First-principles data

Calculations on the (10-10) surface of AgRhO2 (P63/mmc) (10.6 Å film) with DFT (PBEsol) (remark: doubtful: the gap is so narrow that the bands may be crossed or inverted) yield a calculated minimum direct band gap of 0.232 eV.

With SevenNet-0+D3(BJ) (machine-learned potential), we obtain for LaSi2TaO8 (I-4m2) (remark: without LO-TO splitting) a maximum zone-center phonon frequency (no LO-TO splitting) of 1034 cm⁻¹.

With DFT (PBEsol), we obtain for neutral antisite Zn on the As sublattice (next to 1 Cd and 6 Mg) in As₄CdMg₄Zn (P1) (relative to the pure elements, supercell of 30 atoms) a defect formation enthalpy ΔHf of 2.62 eV.

Calculations on a (010) slab of ordered Ge₀.₅Si₀.₅O₂ (Pc) (t_film = 14.1 Å) with DFT (PBEsol) yield a ⟨dNN⟩ of 1.647 angstrom, a z_max − z_min of the slab's atomic positions of 13.44 angstrom and a minimum nearest-neighbour distance of 1.620 angstrom.

Calculations on a (10-10) slab of CNNb₂ (P-3m1) (t_film = 5.2 Å) with DFT (PBE) yield a DOS near EF (about ±0.2 eV) of 0.432 states/eV per atom.

With PET-OMat-S+D3(BJ) (machine-learned potential), we obtain for Ti3Pt3Ge2Si (I-4m2) (remark: without LO-TO splitting) a maximum zone-center phonon frequency (no LO-TO splitting) of 344 cm⁻¹.

Calculations on a (11-20) slab of ordered Ga₀.₈Al₀.₂Sb (R3m) (t_film = 4.4 Å) with DFT (PBE) yield an electron affinity of 3.86 eV.

Calculations on a (11-20) slab of As₃BIn₂ (P3m1) (t_film = 6.1 Å) with DFT (PBE) yield an electron affinity of 4.26 eV.

Calculations on neutral antisite P on the As sublattice (site 1 of 2) in ordered AlP₀.₄As₀.₆ (Imm2) (relative to the pure elements, supercell of 30 atoms) with DFT (PBEsol) yield a defect formation enthalpy ΔHf of -0.26 eV.

Calculations on LiGaS2 (R3m) with HSE06@PBE yield a calculated minimum direct band gap of 2.464 eV. In the lab, LiGaS2 (Pna21) shows a band gap of 3.93 eV (300 K, optical absorption).

With DFT (PBE), we obtain for a (001) slab of B32 sodium thallide (t_film = 11.2 Å) (remark: doubtful: it includes the strain energy of another functional's geometry) a surface energy of 0.33 J/m2.

With DFT (PBEsol), we obtain for AlMoRu₂ (Fm-3m) a volume of 13.9 Å3/atom.

Calculations on a neutral Hf monovacancy in HfO₆Sr₂Zr (P4/mbm) (40 atoms/cell) with DFT (PBE) yield a net magnetic moment of the simulation cell (spin only) of 3.998 μB and a max. atomic spin moment ms of 0.388 μB.

Calculations on a neutral Al monovacancy (site 4 of 6) in Al₆As₅Sb (P3m1) (relative to the pure elements, supercell of 36 atoms) with DFT (PBE) yield a defect formation enthalpy ΔHf of 3.23 eV.

Calculations on a (010) slab of SrCl₂ (strontium chloride) (Pnnm) (t_film = 13.3 Å) with HSE06@PBE yield a calculated Eg of 6.42 eV. Experimentally, bulk SrCl2 (Fm-3m) has a band gap of 7.5 eV (Cl K and L2).

Calculations on CoFe₃Ni₃Pt₅ (P2/m) with r2SCAN+rVV10 yield a DOS near EF (about ±0.4 eV) of 0.534 states/eV per atom, a spin polarization near the Fermi level of -44.50 % and a max. atomic spin moment ms of 3.466 μB.

Calculations on a neutral Nb monovacancy in cubic Laves phase Cr₂Nb (24-atom simulation cell, Cr-rich chemical potentials) with DFT (PBE) yield a defect formation enthalpy ΔHf of 4.01 eV.

Calculations on NbO₆RuSr₂ (I4/m) with DFT (PBE) yield a DOS near EF (about ±0.4 eV) of 0.300 states/eV per atom, a spin polarization near the Fermi level of -61.45 % and a max. atomic spin moment ms of 0.767 μB.

With DFT (PBEsol), we obtain for a (110) slab of Al₂ScV (Pmmm) (t_film = 6.9 Å) a DOS near EF (about ±0.2 eV) of 1.300 states/eV per atom.

With PET-MAD-S 1.6 (machine-learned potential), we obtain for neutral antisite Ge on the Si sublattice (next to 1 C) in CGe₂Si₃ (Cm) (relative to the pure elements, supercell of 30 atoms) a defect formation enthalpy ΔHf of 0.36 eV.

With r2SCAN meta-GGA, we obtain for a (110) slab of H₆Na₂Pt (Fm-3m) (t_film = 5.1 Å) a calculated Eg of 4.62 eV.

Calculations on CrSBr (chromium sulfur bromide) (Pmmn) with rev-vdW-DF2 yield a volume of 22.0 Å3/atom.

Calculations on a Zn substitutional on Cu (site 1 of 2) in AlCu₂InS₄ (I-4) (substituted fraction x = 1/8) with DFT (PBE) yield an a-axis lattice constant of 5.493 angstrom, a c-axis lattice parameter of 10.97 angstrom, an average of the 4 shortest interatomic distances from the doping site of 2.369 angstrom and a relative change in volume per atom of 1.851 %.

Calculations on a neutral Ga vacancy (site 5 of 5) in InGa5Te6 (Cm) (36-atom cell) with PBE+D3(BJ) yield a mean outward relaxation of the nearest neighbours around the defect of -0.285 angstrom and a maximum host-atom displacement of 0.752 angstrom.